## WSO₂ (Cmmm, no. 65)
DFT-r2SCAN results
cell volume per atom: 18.4 Å³ per atom

## Nb4W3 (R-3m), (0001) surface, 6.5 Å film
DFT-HSE06 results
remark: doubtful: it includes the strain energy of another functional's geometry
surface energy σ: 3.71 J m⁻²

## CoPt3 (P4/mmm), (110) surface, 7.7 Å film
MEAM (force field) results
surface energy σ: 2.28 J m⁻²

## Cs₂AgNbSe₄ (Fddd, no. 70), titanium substituting for niobium, 1 in 4
DFT (LDA) results
remark: doubtful
total spin magnetic moment of the cell: 0.900 Bohr magnetons

## RuCo₅Cu₂ (Immm, no. 71)
SevenNet-l3i5 (machine-learned potential) results
bulk modulus: 230 GPa

## UPtGe (Imm2, no. 44)
DFT-PBEsol results
cell volume per atom: 18.7 Å³ per atom
measured: volume 19.49 Å³/atom (diffraction)

## Zr6AuBi2 (P31m), neutral H interstitial, 27-atom cell
SG4 results
DOS within ~0.4 eV of E_F: 0.703 states/eV per atom

## Ta₂NbWIr (Fmm2, no. 42)
DFT-HSE06 results
DOS within ~0.4 eV of E_F: 0.454 states/eV per atom
E_mix (ref. Ta₂W₂Ir and Ta₂Nb₂Ir, both I4/mmm): -34.72 meV/atom

## LuCo₂Ge₂ (I4/mmm, no. 139)
DFT-PBEsol results
theoretical band-gap energy: 0.00 eV

## dinickel germanide (P6̄2m, no. 189), arsenic substituting for germanium (site 1 of 2), 1 in 9
DFT-HSE06 results
remark: doubtful: it relaxed to a cell whose proportions differ from the given one's by over 8%
substitution energy: -0.19 eV

## In3AlN3P (P3m1), (11-20) surface, 5.3 Å film
HSE12 results
theoretical direct band gap: 1.854 eV

## Rb₂P₂MnS₆ (010) (P2₁/c, no. 14), 18.3 Å film
DFT-HSE06 results
maximum site-projected spin moment: 4.595 Bohr magnetons

## Zr₂NbSi₂ (100) (P4/mbm, no. 127), 10.3 Å film
PET-OMAD-S (machine-learned potential) results
surface energy σ: 2.45 J m⁻²

## Sc3Te2S2 (P-1), Br substituting for S, 1 in 10
PET-MAD-S 1.6 (machine-learned potential) results
substitution energy: 1.33 eV

## BeZn₃SeTe₃ (Cm, no. 8), neutral selenium-on-tellurium antisite (next to 4 Zn), 32-atom cell
DFT-HSE06 results
theoretical largest energy gap near the Fermi level: 1.891 eV
theoretical energy of the lowest unoccupied state relative to the highest occupied state: 1.891 eV

## CdZn₇S₆Te₂ (P3m1, no. 156), neutral sulfur vacancy (site 3 of 6), 48-atom cell
DFT-PBEsol results
theoretical largest energy gap near the Fermi level: 0.381 eV
theoretical energy of the lowest unoccupied state relative to the highest occupied state: 0.381 eV

## AgSnBi (F4̄3m, no. 216)
DFT-PBEsol results
DOS within ~0.4 eV of E_F: 0.376 states/eV per atom
VRH shear modulus G: 7.91 GPa
Young's modulus E in the Hill approximation: 22.79 GPa
C11: 86.69 GPa
C12: 53.67 GPa
C44: 4.59 GPa

## post-perovskite MgGeO3 (Cmcm), Te substituting for Ge, 1 in 6
r2SCAN+rVV10 results
theoretical largest energy gap near the Fermi level: 2.132 eV
theoretical energy of the lowest unoccupied state relative to the highest occupied state: 2.132 eV
measured: undoped MgGeO3 (Pbca): optical gap 5.68 eV (polycrystal, 295 K, diffuse reflectance)

## MoIr₄Rh₂Ga (P4/mmm, no. 123)
vdW-DF-cx results
remark: doubtful: it includes the strain energy of another functional's geometry
E_mix (ref. MoRh₆Ga and MoIr₆Ga, both P4/mmm): -14.30 meV/atom

## CaIr2O6 (P-31m), (10-11) surface, 13.2 Å film
PET-OMat-S (machine-learned potential) results
surface energy σ: 0.81 J m⁻²

## ullmannite-type IrBiSe (001), 12.6 Å film
r2SCAN+D3(BJ)-ATM results
conduction band minimum below the vacuum level: 4.41 eV

## MgGeN2 (I-42d), (110) surface, 10.0 Å film
DFT-HSE06 results
conduction band minimum below the vacuum level: 2.94 eV

## In₂Bi₂Se₅ (P3̄m1, no. 164), gallium substituting for indium, 1 in 14
TM results
theoretical energy of the lowest unoccupied state relative to the highest occupied state: 0.000 eV

## Ba₃InO (R3̄m, no. 166), lead substituting for indium, 1 in 7
DFT-PBEsol results
DOS within ~0.4 eV of E_F: 0.726 states/eV per atom

## AgCNS (C2/c, no. 15), boron substituting for carbon, 1 in 8
optB88-vdW results
remark: doubtful: it includes the strain energy of another functional's geometry
substitution energy: 0.38 eV

## Y₂PdAs₂ (112̄0) (P6₃mc, no. 186), 4.2 Å film
SevenNet-0 (machine-learned potential) results
surface energy σ: 1.11 J m⁻²

## MgCd₃Te₄ (I4̄2m, no. 121), indium substituting for cadmium (site 1 of 2), 1 in 12
BEEF-vdW results
remark: doubtful: the moment doesn't fit the electron count, so bands are partly filled on this k-mesh
total spin magnetic moment of the cell: 0.500 Bohr magnetons
maximum site-projected spin moment: 0.111 Bohr magnetons

## RhAgTe₄ (100) (P2/m, no. 10), 10.2 Å film
DFT-PBEsol results
surface energy σ: 0.35 J m⁻²

## Ni3Al8 (C2/m)
HSE12s results
DOS within ~0.4 eV of E_F: 0.390 states/eV per atom

## HgZnSe2 (I-42d)
DFT-r2SCAN results
C44: 29.49 GPa
isotropic Poisson ratio (VRH): 0.338
longitudinal wave speed c_L in a polycrystal: 3.538 km/s
shear sound speed (polycrystalline): 1.750 km/s
θ_D from elastic constants: 197.8 K

## HgGaSbTe (112̄0) (R3m, no. 160), 4.4 Å film
DFT-r2SCAN results
ionization energy: 5.25 eV

## Nb₅Ru (C2/m, no. 12)
DFT-PBEsol results
DOS within ~0.4 eV of E_F: 0.815 states/eV per atom